compound & symmetry & system & method & result & lab value \\
\hline
sulvanite copper tantalum telluride & - & - & HSE06 & magnetic moment 0.00 μB per atom & - \\
strontium hydride bromide (SrHBr) & P4/nmm & - & r2SCAN & magnetic moment 0.00 μB per atom & - \\
AlZn$_2$CuS$_4$ & I$\bar{4}$2m & temperature: 300, bands: hse06, carriers: holes, doping: 19 & AMSET (r²SCAN's bands fitted to HSE06's, with spin-orbit coupling) & Seebeck coefficient with 10¹⁹ holes per cm³ at 300 K by AMSET 335 μV/K; peak power factor with holes at 300 K by AMSET 17.6 μW/(cm K²); peak figure of merit with holes at 300 K for an assumed lattice 0.27 & - \\
Sn$_2$MgLi$_2$ & I4/mmm & wavelength: 300, thickness: 10 & PBE & chroma C* 14; share of sunlight that a flat surface absorbs 26 %; share of daylight that a film 10 nm thick passes 31 %; width of the hyperbolic range of photon energy 0.36 eV & - \\
titanite-type TiCaGeO$_5$ & P2$_1$/c & ISPIN = 1 & r2SCAN & formation energy -2.86 eV per atom & - \\
K$_3$OCl & Pnma & - & r²SCAN+rVV10 & volume 26.1 Å³ per atom & - \\
cubic perovskite NbBaO$_3$ & Pm$\bar{3}$m & - & r2SCAN & product of λ and the phonons' mean square energy in r2SCAN 474 meV²; logarithmic mean energy of the phonons that couple in r2SCAN 38.1 meV & - \\
IrSbS & Pca2$_1$ & element: Sb & r²SCAN, harmonic & root-mean-square displacement of Sb along one axis at 298 K by r2SCAN 0.056 Å & - \\
NiTa$_4$C & P4/mcc & - & LDA & theoretical band gap 0.00 eV & - \\
ThSbAs & I4/mmm & - & r2SCAN & resistivity at 300 K of a square wire 8 nm wide in r2SCAN 39.4 μΩ cm & - \\
ZnLaCsTe$_3$ & Cmcm & - & r²SCAN+rVV10 & volume 38.2 Å³ per atom & volume = 37.97 Å³/atom (153 K, diffraction) \\
Ge$_3$Ir$_2$Se$_3$ & R$\bar{3}$ & - & r²SCAN+rVV10 & formation energy -0.45 eV per atom & - \\
TlSe & Fm-3m & - & r²SCAN, for the best-conducting or the mean polarisation & photon energy at which transitions between bands give an ε2 of 1 for the best-conducting or the mean polarisation 1.34 eV; energy of the lowest plasmon for the best-conducting or the mean polarisation 1.40 eV & - \\
Li2MgGa & F-43m & - & r2SCAN & volume 17.1 Å³ per atom & - \\
YHg2Pb & P4/mmm & - & r2SCAN & density 11.61 g/cm³; cohesive energy 2.38 eV/atom; states at Fermi level 0.408 per eV per atom & - \\
ordered PtSe$_{0.25}$S$_{0.75}$ & P$\bar{4}$m2 & - & HSE06 & theoretical band gap 1.57 eV & - \\
YZnAsS & P3m1 & temperature: 300 & Boltzmann equation in PET-MAD, on a structure that the potential relaxed and DFT didn't & mean lattice thermal conductivity at 300 K by the Boltzmann equation in a learned potential 6.80 W/(m K); lattice thermal conductivity in its best direction at 300 K by the Boltzmann equation in a learned potential 7.29 W/(m K); lattice thermal conductivity in its worst direction at 300 K by the Boltzmann equation in a learned potential 5.84 W/(m K); ratio of the best direction's lattice thermal conductivity to the worst's at 300 K by the Boltzmann equation in a learned potential 1.25; mean lattice thermal conductivity with one isotope of each element at 300 K by the Boltzmann equation in a learned potential 6.86 W/(m K); mean width of the phonons, as a share of their frequency, at 300 K by the Boltzmann equation in a learned potential 1.7 % & - \\
InCuGeSe$_4$ & I$\bar{4}$ & - & r²SCAN+rVV10 & magnetic moment 0.00 μB per atom & - \\
SrSiN$_2$ & Cmce & - & r2SCAN & volume 13.7 Å³ per atom & SrSiN2 (P21/c): volume = 13.71 Å³/atom (150 K, diffraction) \\
LiPd2Cu & P4/mmm & - & PBEsol & magnetic moment 0.00 μB per atom & - \\
bismuth thiochloride (BiSCl) & Pmmn & - & r²SCAN+rVV10 & magnetic moment 0.00 μB per atom & - \\
antimony oxysulfide (Sb$_2$OS$_2$) & P2$_1$/m & - & r²SCAN+D4 & density 5.05 g/cm³ & Sb2OS2 (kermesite, P-1): density = 4.6 g/cm³ (specific gravity of natural mineral) \\
ZrPdBa$_2$O$_6$ & Fm$\bar{3}$m & - & r2SCAN & static dielectric constant 24.2 & - \\
Li₂SrMgSb₂ & P3m1, no. 156 & - & r²SCAN, of the electrons alone, at long wavelengths & refractive index 2.983; birefringence 0.037 & - \\